First-principles data

At the GGA-PBE level, BrClCsISn (P4/mmm) (uniaxially strained by +2.4% along [100], zero transverse strain) shows a conduction-band effective mass of 0.13 m_e.
According to GGA-PBE, BAl3P2As2 (Pmm2) has a conduction-band effective mass of 0.36 m_e.
At the GGA-PBE level, the magnesium cadmium zinc oxide Mg₃Cd₃Zn₂O₈ (Pmm2) (+3% (001) biaxial strain, out-of-plane dimension fixed) shows a conduction-band effective mass of 0.17 m_e.
At the LDA level, CdSnGe2O7 (C2) (-2% uniaxial strain along [100]) shows a conduction-band effective mass of 0.24 m_e.
According to GGA-PBEsol, the strontium titanium tin oxide Sr₂TiSnO₆ (Fm-3m) (under biaxial strain of +1% in the (001) plane) (remark: doubtful) has a conduction-band effective mass of 2.88 m_e.
According to GGA-PBEsol, TaNbN2 (Imm2) has a conduction-band effective mass of 0.45 m_e.
According to r²SCAN, the sodium tungsten oxide Na₂WO₄ (Fd-3m) (-4.5% uniaxial strain parallel to [111]) (remark: doubtful) has a conduction-band effective mass of 5.01 m_e.
According to PBE+D3(BJ), AlAs₈B₇ (Imm2) (remark: doubtful: the gap is so narrow that the bands may be inverted) has a conduction-band effective mass of 0.29 m_e.
At the GGA-PBEsol level, the scandium gallium aluminum nitride Sc₃GaAl₂N₆ (Amm2) (+2.4% (100) biaxial strain, out-of-plane dimension fixed) shows a conduction-band effective mass of 0.32 m_e.
Experimentally, BiI (C2/m) has an electron mass of 0.15 m_e (2.6e+18 carriers per cm³, in the basal plane, Shubnikov-de Haas cyclotron mass). According to PBE+D3(BJ), β-BiI (C2/m) (under biaxial strain of +4.5% in the (001) plane) has a conduction-band effective mass of 0.15 m_e.
According to GGA-PBE, Al2O3 (R3m) (-1% biaxial strain in the (0001) plane) has a conduction-band effective mass of 0.36 m_e.
At the GGA-PBE level, As₄Ga₅P (R3m) shows a conduction-band effective mass of 0.04 m_e.
According to rev-vdW-DF2, WMoSe2Te2 (P3m1) (+2% biaxial strain in the (0001) plane, other dimensions held) has a conduction-band effective mass of 0.84 m_e.
According to r²SCAN, sillimanite (Al₂O₅Si) (Pnma) (under biaxial strain of +1.6% in the (100) plane) has a conduction-band effective mass of 0.42 m_e.
According to mBJ, the lutetium niobium oxide LuNbO₄ (P-4m2) (remark: doubtful) has a conduction-band effective mass of 0.89 m_e.
According to SCAN, the strontium zirconium tin oxide Sr₃ZrSn₂O₉ (Cmmm) (under biaxial strain of -1% in the (010) plane) has a conduction-band effective mass of 0.33 m_e.
At the r²SCAN level, the hafnium zirconium titanium oxide Hf₂ZrTiO₈ (R3m) shows a conduction-band effective mass of 2.77 m_e.
At the SCAN level, Al4SbAs3 (P-43m) shows a conduction-band effective mass of 0.19 m_e.
At the GGA-PBEsol level, the indium gallium nitride InGaN₂ (Cm) (+1.8% [100]/[010] shear strain) shows a conduction-band effective mass of 0.06 m_e.
According to GGA-PBEsol, YScGaN3 (P3m1) has a conduction-band effective mass of 0.36 m_e.
According to GGA-PBE, O₈ScSi₂Ta (I-4m2) (-1% uniaxial strain parallel to [001]) has a conduction-band effective mass of 1.87 m_e.
At the PBE+D3 level, AgAlCl4 (P-42c) shows a conduction-band effective mass of 0.45 m_e.
According to r²SCAN, the barium magnesium germanide BaMgGe (F-43m) has a conduction-band effective mass of 0.09 m_e.
Measurements on unstrained TiO2 (anatase, I41/amd) find an electron mass of 1 m_e (smallest effective mass, slightly oxygen-deficient). At the mBJ level, the titanium oxide TiO₂ (P3₂21) (under biaxial strain of +0.75% in the (0001) plane) shows a conduction-band effective mass of 1.32 m_e.